DFT results

zinc-blende SnGe, -1% strain applied along the [111] axis / RPBE / calculated VBM–CBM gap: 0.00 eV
HfGeO4 in I-4m2 / PBEsol / hole conductivity effective mass (directional harmonic mean): 3.711 m_0 / Hill shear modulus: 60.30 GPa / modulus of elasticity (Hill average): 163.4 GPa / elastic stiffness constant C11: 330.0 GPa / elastic stiffness constant C12: 103.3 GPa
SnSSe in R3m, +1.6% strain applied along the [1-100] axis / PBE0@PBE / calculated VBM–CBM gap: 1.82 eV; vs measured: SnSSe (alloy, P-3m1): band gap = 1.59 eV (nanostructure, diffuse reflectance)
NaLiB2O4 in I-4, at 6 gigapascals / HSE06@PBE / calculated VBM–CBM gap: 8.94 eV
zircon-type ScPO4 in I41/amd, biaxially strained by -1% in the (001) plane / PBEsol / strain perpendicular to the (001) plane: 0.632 %
BaCrO3 in Pm-3m, on the lattice of BaMoO3 / PBEsol / DOS within ~0.2 eV of EF: 0.765 states/eV per atom / spin polarization near EF: 99.93 % / Hill shear modulus: 54.92 GPa / modulus of elasticity (Hill average): 141.9 GPa / elastic stiffness constant C11: 138.5 GPa / elastic stiffness constant C12: 101.2 GPa
AlCl3 in C2/m, +1% uniaxial strain along [010] / PBE0 / calculated VBM–CBM gap: 7.34 eV
In3ScO6 in R-3, ordered, space group R-3, 50% unlike pairs / PBE / cell volume per atom: 13.0 Å³/atom
Ca2Sb in I4/mmm / r2SCAN / cell volume per atom: 31.6 Å³/atom; vs measured: Ca2Sb (I4mm): volume = 30.04 Å³/atom (diffraction)
rock-salt SiC in Fm-3m / PBE / DOS within ~0.2 eV of EF: 0.153 states/eV per atom / avg. Fermi velocity vF: 4.992 10⁵ m/s / energy relative to the R3m phase: 743.2 meV/atom
Y2Ag2Mn3O10 in I4/mmm / PBE+U / formation energy from the elements: -2.07 eV per atom
PtCu2 in P-3m1, biaxially strained by +1% in the (0001) plane / SCAN / DOS within ~0.2 eV of EF: 0.360 states/eV per atom / avg. Fermi velocity vF: 8.386 10⁵ m/s
cubic CoSe2 / PBE / cell volume per atom: 16.5 Å³/atom; vs measured: volume = 16.76 Å³/atom (diffraction)
ScBiFe2O6 in R3 / PBE+U / largest on-site spin moment: 4.230 Bohr magnetons
CO2 in P6422 / PBE / energy relative to the P41212 phase: 235.8 meV/atom
Cu2TlSe2 in I4/mmm, (100) biaxial strain, ε∥ = +2.4%, ε⊥ = 0 / PW91 / DOS within ~0.2 eV of EF: 0.455 states/eV per atom
Ru3Co3Al2 in P-6m2 / SevenNet-l3i5 (machine-learned potential) (remark: without LO-TO splitting) / highest-frequency Γ mode without LO–TO splitting: 319 cm⁻¹
MoSSe in P-3m1 / MACE-MPA-0+D3(BJ) (machine-learned potential) / lowest zone-center optical phonon frequency (negative if imaginary): 20.12 cm⁻¹
ZrPtS4 in P2/m / LDA (remark: doubtful: it includes the strain energy of another functional's geometry) / formation energy from the elements: -1.07 eV per atom
CoIr3Si4 in Pm / r2SCAN / DOS(EF): 0.401 states/eV per atom
HfZr2NbO8 in P-4m2 / PBEsol / cell volume per atom: 10.8 Å³/atom
ScInN2 in P4/mmm / LDA / conduction-band effective mass: 0.09 m_0
Ga6Te3Se2S, 2D form / PBE+D3(BJ) (remark: doubtful) / electron affinity: 4.24 eV
Sr2ZrRuO6 in I4/m / PBEsol / DOS within ~0.2 eV of EF: 0.272 states/eV per atom / spin polarization near EF: -95.21 % / largest on-site spin moment: 1.394 Bohr magnetons